Computed values

## Nb3Rh (space group Cmmm)
r²SCAN results
volume: 17 Å³ per atom
experiment: Nb3Rh (Pm-3n): volume 16.73 Å³/atom (diffraction)

## CuS (space group P-3m1)
r²SCAN+rVV10 results
volume: 16 Å³ per atom
experiment: CuS (P63/mmc): volume 17.01 Å³/atom (diffraction)

## NaTl₂BiF₆ (space group Fm-3m, #225)
r²SCAN+rVV10 results
volume: 18 Å³ per atom

## Fe₃O₅ (space group P-1, #2)
r²SCAN+U results
volume: 10 Å³ per atom

## Mg₂SbN₃ (space group Aem2, #39)
r²SCAN results
volume: 14 Å³ per atom

## Sr₃Ti₂Nb₄O₁₁ (space group P4/mmm, #123)
r²SCAN results
volume: 13 Å³ per atom

## half-Heusler VRuSb (space group F-43m)
r²SCAN results
volume: 18 Å³ per atom

## Cs₂AgYBr₆ (space group Fm-3m, #225)
HSE06 results
volume: 37 Å³ per atom

## CuO (space group P42/m)
GGA-PBE results
volume: 10 Å³ per atom
experiment: CuO (C2/c): volume 10.13 Å³/atom (diffraction)

## CaMn2Sb2 (space group P4mm)
r²SCAN results
volume: 29 Å³ per atom

## Sr₃CuFe₂O₈ (space group Pmmm, #47)
r²SCAN results
volume: 12 Å³ per atom

## Li₂TiS₃ (space group C2/m, #12)
GGA-PBE results
volume: 16 Å³ per atom

## CsLiCd5O6 (space group Cm)
r²SCAN results
volume: 17 Å³ per atom

## LaRh5As3 (space group Cmcm)
r²SCAN results
volume: 17 Å³ per atom

## La₄Co₃O₁₀ (space group Fmm2, #42)
r²SCAN+U results
volume: 12 Å³ per atom

## CsYSn₂S₆ (space group Cmcm, #63)
GGA-PBE results
volume: 33 Å³ per atom